At the HSE06 level, monoclinic Li3ScBr6 (lithium scandium bromide) in #5 shows a volume of 25.6 Å³ per atom. At the r2SCAN level, rhombohedral O2RbSc in #166 shows a volume of 14.7 Å³ per atom. As measured, O2RbSc (P63/mmc) has a volume of 14.63 Å³/atom (diffraction). According to r2SCAN, ZrRuSb in F-43m has a volume of 21.0 Å³ per atom. At the vdW-DF3-opt2 level, hexagonal IIrSe in #186 shows a volume of 24.5 Å³ per atom. At the r2SCAN level, ZnBe2O3 in Cmc21 shows a volume of 8.2 Å³ per atom. According to r2SCAN, tetragonal Al2BLaRu2 in #123 has a volume of 16.8 Å³ per atom. Experiment gives it a volume of 16.73 Å³/atom (295 K, diffraction). At the LDA level, tetragonal BiCa5Pd2 in #140 shows a volume of 26.4 Å³ per atom. According to r²SCAN+rVV10, tetragonal Bi2ZnTiO6 (bismuth zinc titanate) in #107 has a volume of 13.1 Å³ per atom. At the PBEsol level, Sr2TiGeO6 in Fm-3m shows a volume of 11.4 Å³ per atom. According to r2SCAN, trigonal ordered BSe0.5S0.5 in #156 has a volume of 15.9 Å³ per atom. At the r2SCAN level, orthorhombic Al6Mn shows a volume of 15.2 Å³ per atom. According to HSE06, ZnO in F-43m has a volume of 11.9 Å³ per atom. In the lab, ZnO (P63mc) shows a volume of 11.90 Å³/atom (293 K, diffraction). At the r2SCAN level, orthorhombic Si4VW in #22 shows a volume of 13.0 Å³ per atom. At the r2SCAN level, tetragonal AsPmRh in #109 shows a volume of 20.8 Å³ per atom. At the r2SCAN level, orthorhombic scandium molybdate shows a volume of 18.2 Å³ per atom. According to PBE, CsTa2Se4 in P-6m2 has a volume of 28.0 Å³ per atom. According to r2SCAN, tetragonal BaMgO5Sm2 in #127 has a volume of 14.4 Å³ per atom. At the PBE level, rhombohedral Li3Pt2 in #166 shows a volume of 14.7 Å³ per atom. At the r2SCAN level, hexagonal Ba3GaIr2 in #194 shows a volume of 30.8 Å³ per atom. At the r²SCAN+rVV10 level, layered perovskite LaNaO4Ti shows a volume of 13.1 Å³ per atom. At the r2SCAN level, CeTh2O6 in I4/mmm shows a volume of 14.2 Å³ per atom. According to r2SCAN, rhombohedral N6Th3W in #166 has a volume of 15.3 Å³ per atom. At the BEEF-vdW level, tetragonal CdNi2SnY4 in #140 shows a volume of 24.4 Å³ per atom. According to r2SCAN, orthorhombic NbO2Br (niobium dioxide bromide) in #40 has a volume of 18.0 Å³ per atom. At the PBEsol level, Ho2NiCuSb2 in P-4m2 shows a volume of 20.6 Å³ per atom. According to r²SCAN+rVV10, tetragonal ZnSnSb2 (zinc tin antimonide) in #122 has a volume of 31.1 Å³ per atom. According to r2SCAN, Sc2Ni3 in Immm has a volume of 14.9 Å³ per atom. According to r²SCAN+rVV10, TlHfS2 in P3m1 has a volume of 24.3 Å³ per atom. According to r²SCAN+rVV10, orthorhombic KNbO3 (potassium niobate) in #38 has a volume of 12.9 Å³ per atom. As measured, KNbO3 (Amm2) has a volume of 12.94 Å³/atom (diffraction). At the r2SCAN level, chalcopyrite CuGaS2 in I-42d shows a volume of 18.6 Å³ per atom. Experimentally, it has a volume of 18.72 Å³/atom (diffraction). At the r2SCAN level, double perovskite Ba2O6SbY shows a volume of 15.0 Å³ per atom. According to r2SCAN, trigonal Ga3Pt2 in #164 has a volume of 16.4 Å³ per atom. In experiments on Ga3Pt2 (P-3m1), the volume is 15.95 Å³/atom (diffraction).